Formula, Space group, System, expt., Method, Result
CdHgZn2S4, Fmm2, -, -, HSE06, density 5.228 g/cm3; mean distance to the closest neighbouring atom 2.412 angstrom
MgPd4Zn2Ga, Cmmm, -, -, r²SCAN, density 9.345 g/cm3; mean distance to the closest neighbouring atom 2.650 angstrom; lattice parameter a 5.798 angstrom; length of lattice vector b 17.46 angstrom; c lattice constant 6.850 angstrom
Mg3CdHfO6, R3m, -, -, r²SCAN, density 5.281 g/cm3; mean distance to the closest neighbouring atom 1.965 angstrom; lattice parameter a 3.417 angstrom; c lattice constant 42.91 angstrom; mean Hf-site bond distance (CN = 5) 2.009 angstrom
ZnPb2Sn2Te5, R3m, -, -, GGA-PBEsol, density 7.456 g/cm3; mean distance to the closest neighbouring atom 3.073 angstrom; lattice parameter a 4.396 angstrom; c lattice constant 54.09 angstrom; mean Zn-site bond distance (CN = 6) 2.931 angstrom
Nb4Se3S5, P3m1, -, -, r2SCAN+D3(BJ), density 5.235 g/cm3; mean distance to the closest neighbouring atom 2.502 angstrom; lattice parameter a 6.827 angstrom; c lattice constant 6.041 angstrom
BaPtP6, C2/m, -, -, r²SCAN, "density 4.723 g/cm3; mean distance to the closest neighbouring atom 2.371 angstrom; length of lattice vector b 8.242 angstrom; ∠(a, c) of the conventional cell 123.5 °; mean Ba-site bond distance (CN = 6) 3.203 angstrom"
C6Br4S4, P21/c, -, -, r2SCAN+D3(BJ), "density 2.831 g/cm3; mean distance to the closest neighbouring atom 1.606 angstrom; lattice parameter a 6.918 angstrom; length of lattice vector b 5.979 angstrom; c lattice constant 15.65 angstrom; ∠(a, c) of the conventional cell 109.5 °"
Sn2NbPbO6, P4mm, -, -, r²SCAN, density 7.207 g/cm3; mean distance to the closest neighbouring atom 2.080 angstrom; lattice parameter a 4.021 angstrom; c lattice constant 9.027 angstrom; mean Nb-site bond distance (CN = 5) 1.995 angstrom
C15 YCo2, -, -, "a = 7.216 Å (Laves phase, X-ray powder diffraction)", GGA-PBEsol, density 7.830 g/cm3; mean distance to the closest neighbouring atom 2.637 angstrom; lattice parameter a 7.053 angstrom; mean Y-site bond distance (CN = 16) 2.956 angstrom
NbHf2Te3SSe2, Cm, -, -, r2SCAN+D3(BJ), "density 7.135 g/cm3; mean distance to the closest neighbouring atom 2.662 angstrom; lattice parameter a 14.39 angstrom; length of lattice vector b 3.734 angstrom; ∠(a, c) of the conventional cell 110.1 °; mean Hf-site bond distance (CN = 6) 2.767 angstrom"
Cs2FeBrF6, I4/mmm, "AFM, alternating (101) planes", -, r²SCAN, density 4.363 g/cm3; mean distance to the closest neighbouring atom 2.143 angstrom
Rb3AgNa2Li2Te4, Fmm2, -, -, HSE06, density 3.825 g/cm3; mean distance to the closest neighbouring atom 3.024 angstrom; lattice parameter a 9.817 angstrom; length of lattice vector b 10.34 angstrom; c lattice constant 15.98 angstrom; mean Ag-site bond distance (CN = 9) 3.689 angstrom
InLaAu2Zn2, C2/m, -, -, r²SCAN, "density 10.26 g/cm3; mean distance to the closest neighbouring atom 2.780 angstrom; lattice parameter a 7.810 angstrom; length of lattice vector b 4.509 angstrom; c lattice constant 7.156 angstrom; ∠(a, c) of the conventional cell 90.01 °"
cesium tetrathioarsenate (Cs3AsS4), I-43m, -, -, HSE06, density 3.325 g/cm3; mean distance to the closest neighbouring atom 2.659 angstrom; lattice parameter a 8.440 angstrom; mean Cs-site bond distance (CN = 4) 3.455 angstrom
TiZrBi, P4/nmm, -, -, GGA-PBEsol, density 8.828 g/cm3; mean distance to the closest neighbouring atom 2.868 angstrom; lattice parameter a 4.172 angstrom; c lattice constant 7.522 angstrom; mean Ti-site bond distance (CN = 5) 2.928 angstrom
BaAgPO4, P-421m, -, -, HSE06, density 4.249 g/cm3; mean distance to the closest neighbouring atom 1.812 angstrom; lattice parameter a 6.004 angstrom; c lattice constant 7.376 angstrom
cubic Laves phase LaIr2, -, -, "a = 7.694 Å (single crystal, single-crystal X-ray diffraction)", GGA-PBEsol, density 15.60 g/cm3; mean distance to the closest neighbouring atom 2.856 angstrom; lattice parameter a 7.638 angstrom; mean La-site bond distance (CN = 16) 3.202 angstrom
Ta5C3As2, R-3m, -, -, r²SCAN, density 13.43 g/cm3; mean distance to the closest neighbouring atom 2.304 angstrom; lattice parameter a 3.264 angstrom; c lattice constant 43.83 angstrom; mean As-site bond distance (CN = 6) 2.653 angstrom
In3Ga4BAs8, P3m1, -, -, r²SCAN, density 5.386 g/cm3; mean distance to the closest neighbouring atom 2.437 angstrom; lattice parameter a 4.040 angstrom; c lattice constant 26.91 angstrom; average distance from the As site to its first coordination shell 2.495 angstrom
RbKP6, P4/mcc, -, -, HSE06, density 1.918 g/cm3; mean distance to the closest neighbouring atom 2.359 angstrom; lattice parameter a 7.781 angstrom; c lattice constant 8.876 angstrom
GdNaS2, R-3m, -, "a = 4.019, c = 19.958 Å (powder, diffraction)", GGA-PBEsol, density 4.498 g/cm3; mean distance to the closest neighbouring atom 2.788 angstrom; lattice parameter a 3.982 angstrom; c lattice constant 19.71 angstrom; mean Na-site bond distance (CN = 6) 2.908 angstrom
CrMoS4Cl, P4/nmm, -, -, rVV10, density 2.986 g/cm3; mean distance to the closest neighbouring atom 2.226 angstrom; lattice parameter a 8.166 angstrom; c lattice constant 5.197 angstrom; mean Cr-site bond distance (CN = 5) 2.353 angstrom
WFe2Ni5, I4/mmm, -, -, GGA-PBEsol, density 10.95 g/cm3; mean distance to the closest neighbouring atom 2.489 angstrom; lattice parameter a 4.979 angstrom; c lattice constant 7.209 angstrom; mean W-site bond distance (CN = 12) 2.509 angstrom
Ta2Mo4C3, C2/m, "C2/m chemical order, 44% hetero-pairs", -, r²SCAN, "density 11.13 g/cm3; mean distance to the closest neighbouring atom 2.130 angstrom; lattice parameter a 10.84 angstrom; length of lattice vector b 3.078 angstrom; c lattice constant 7.157 angstrom; ∠(a, c) of the conventional cell 102.4 °"
Pb3S2Te, C2/m, C2/m site ordering, -, HSE06, "density 7.724 g/cm3; mean distance to the closest neighbouring atom 2.981 angstrom; lattice parameter a 7.529 angstrom; length of lattice vector b 13.09 angstrom; c lattice constant 7.538 angstrom; ∠(a, c) of the conventional cell 109.7 °"
Li3CrO8, I-42m, -, -, GGA-PBEsol, density 2.875 g/cm3; mean distance to the closest neighbouring atom 1.632 angstrom; lattice parameter a 5.465 angstrom; c lattice constant 7.768 angstrom; average distance from the Li site to its first coordination shell 2.495 angstrom
Hf2CrRh, P4/mmm, -, -, GGA-PBEsol, density 13.06 g/cm3; mean distance to the closest neighbouring atom 2.752 angstrom; lattice parameter a 3.185 angstrom; c lattice constant 6.414 angstrom; mean Hf-site bond distance (CN = 14) 2.948 angstrom
RbMoTeO6, P-31c, -, -, r²SCAN, density 4.428 g/cm3; mean distance to the closest neighbouring atom 2.064 angstrom; lattice parameter a 5.331 angstrom; c lattice constant 12.34 angstrom
Ba2Cu2AsSbF2, P4mm, -, -, GGA-PBEsol, density 6.319 g/cm3; mean distance to the closest neighbouring atom 2.542 angstrom; lattice parameter a 4.294 angstrom; c lattice constant 9.070 angstrom; mean Cu-site bond distance (CN = 8) 2.773 angstrom
CdGe3C2, P3m1, -, -, r²SCAN, density 5.805 g/cm3; mean distance to the closest neighbouring atom 1.989 angstrom; lattice parameter a 3.510 angstrom; c lattice constant 9.501 angstrom; mean Cd-site bond distance (CN = 3) 2.277 angstrom
cobalt phosphorus trisulfide (CoPS3), C2/m, -, "a = 5.895, b = 10.19 Å (monoclinic layered, single crystal, 160 K, single-crystal neutron diffraction, on the paper's own axes)", r2SCAN+rVV10, "density 3.547 g/cm3; mean distance to the closest neighbouring atom 2.116 angstrom; lattice parameter a 5.733 angstrom; length of lattice vector b 9.920 angstrom; c lattice constant 6.414 angstrom; ∠(a, c) of the conventional cell 107.2 °"
NiSn2, I4/mcm, -, -, r²SCAN, density 8.709 g/cm3; mean distance to the closest neighbouring atom 2.749 angstrom; lattice parameter a 6.375 angstrom; c lattice constant 5.557 angstrom; mean Ni-site bond distance (CN = 10) 2.755 angstrom